According to r2SCAN, MoZrN2 (P-6m2, No. 187) has a lattice constant a of 2.983 Å, a lattice constant c of 5.699 Å, a density of 8.136 g/cm³, a mean distance to the nearest neighbour of 2.192 Å, a shortest distance from Mo to its first shell of neighbours of 2.146 Å and a longest distance from Mo to its first shell of neighbours of 2.146 Å. According to LDA, CuNi2Co5 (P3m1, No. 156) (at the lattice parameters of Co5Ag2Cu) has a density of states within about 0.2 eV of the Fermi level of 1.066 states/eV per atom, a spin polarisation near the Fermi level of -66.94 % and a largest spin moment on one atom of 1.711 μB. According to PBEsol, orthorhombic platinum monosilicide (Pnma, No. 62) (uniaxial strain ε = +1% along [100]) has a lattice constant a of 5.641 Å, a lattice constant b of 3.594 Å, a lattice constant c of 5.899 Å, a density of 12.39 g/cm³, a mean distance to the nearest neighbour of 2.427 Å and a shortest distance from Pt to its first shell of neighbours of 2.427 Å. As measured, PtSi (oP8, Pnma) has a = 5.93 Å (on the paper's own axes). As measured, unstrained PtSi (orthorhombic, Pnma) has a density of 12.47 g/cm³. According to LDA, Cu3Au-type Pt3V (at the lattice parameters of VZn3) has a net magnetic moment of 0.31 μB/atom. Experiment gives unstrained Pt3V (Pm-3m) a saturation moment per atom of 0.025 μB (4.2 K, high-field magnetization to 150 kOe). At the GFN1-xTB (tight binding) level, Ga3AlNAs3 (Cm) shows a volume of 20.3 Å³/atom. At the PBE level, Ir6ScAsP3 (P-6, No. 174) shows a volume of 15.2 Å³/atom. At the r2SCAN+rVV10 level, Al3AsSb2 (P3m1, No. 156) (+3% shear deformation between [0001] and [1-100]) shows an energy relative to the unstrained cell of 2.401 meV/atom and a shear stress of 0.954 GPa. At the PBEsol level, Ni2Pd (C2/c, No. 15) shows a density of states within about 0.2 eV of the Fermi level of 1.606 states/eV per atom, a spin polarisation near the Fermi level of -80.66 % and a largest spin moment on one atom of 0.781 μB.